First-principles data

1. IrCoZnGa (No. 216): AM05 atomic volume 12.5 Å^3/atom
2. Sn2GeSi9 (No. 156): HSE06 atomic volume 22.5 Å^3/atom
3. TiPtNiZn (No. 119): vdW-DF-cx atomic volume 13.5 Å^3/atom
4. tetradymite Bi2Te2S, uniaxial [11-20] strain of -3%: r2SCAN+rVV10 atomic volume 31.5 Å^3/atom; vs lab value: unstrained Bi2Te2S (R-3m): volume 32.48 Å³/atom (diffraction)
5. Pb4CdS3Se2 (No. 107), (110) in-plane biaxial strain of +0.75%: r2SCAN atomic volume 27.0 Å^3/atom
6. LiYTe2 (No. 123): PET-OMat-S (machine-learned potential) atomic volume 28.8 Å^3/atom
7. vacancy-ordered double perovskite rubidium hexachloropalladate(IV): r2SCAN atomic volume 27.3 Å^3/atom; vs lab value: volume 27.69 Å³/atom (diffraction)
8. ordered Mg0.75Hg0.25S (No. 215): PET-OMAD-S (machine-learned potential) atomic volume 23.1 Å^3/atom
9. Ca2AuZn2 (No. 71): r2SCAN+SOC atomic volume 22.2 Å^3/atom
10. titanium monoaluminide (TiAl) (No. 194): PET-OMAD-S (machine-learned potential) atomic volume 16.0 Å^3/atom
11. Al5As4Sb (I-4): GFN1-xTB (tight binding) atomic volume 22.3 Å^3/atom
12. CdPbSe2 (P4/mmm): HSE06 atomic volume 26.3 Å^3/atom